{"formula": "MnSnVSe3", "sg": "Cmcm", "xc": "DFT-r2SCAN", "volume [Å³ per atom]": 23.1}
{"formula": "C₁₄H₉BrO₃S", "sg": "P2₁", "xc": "r2SCAN+rVV10", "volume [Å³ per atom]": 10.7}
{"formula": "BaAgZnF₇ (barium silver zinc fluoride)", "sg": "P2₁/c", "xc": "DFT-r2SCAN", "volume [Å³ per atom]": 13.8}
{"formula": "intermetallic Ca₂Pd₃CuSn₄", "sg": "P4̄m2", "xc": "DFT-r2SCAN", "volume [Å³ per atom]": 22.1}
{"formula": "intermetallic Y₃PtGa₅", "sg": "P6̄2m", "xc": "DFT-r2SCAN", "volume [Å³ per atom]": 19.7}
{"formula": "Chevrel LiMo₆S₈", "xc": "DFT-r2SCAN", "volume [Å³ per atom]": 18.2}
{"formula": "LiBa₅Nb₄O₁₅ (lithium barium niobium oxide)", "sg": "R3̄m", "xc": "DFT-r2SCAN", "volume [Å³ per atom]": 13.9, "measured": "volume 13.86 Å³/atom (298 K, diffraction)"}
{"formula": "HfTi2Ni3PdAs4", "sg": "Pm", "xc": "DFT-r2SCAN", "volume [Å³ per atom]": 15.4}
{"formula": "Sc₃Zr₃FeSb₂ (scandium zirconium iron antimonide)", "sg": "P6̄2m", "xc": "DFT-r2SCAN", "volume [Å³ per atom]": 22.2}
{"formula": "CsUS₃ (cesium uranium sulfide)", "sg": "Pm3̄m", "xc": "r2SCAN+rVV10", "volume [Å³ per atom]": 28.4}
{"formula": "SrCaCuO₃ (strontium calcium copper oxide)", "sg": "C2/m", "xc": "DFT-r2SCAN", "volume [Å³ per atom]": 13.4}
{"formula": "CdMnCrS₄ (cadmium manganese chromium sulfide)", "sg": "Imma", "xc": "DFT-r2SCAN", "volume [Å³ per atom]": 19.8}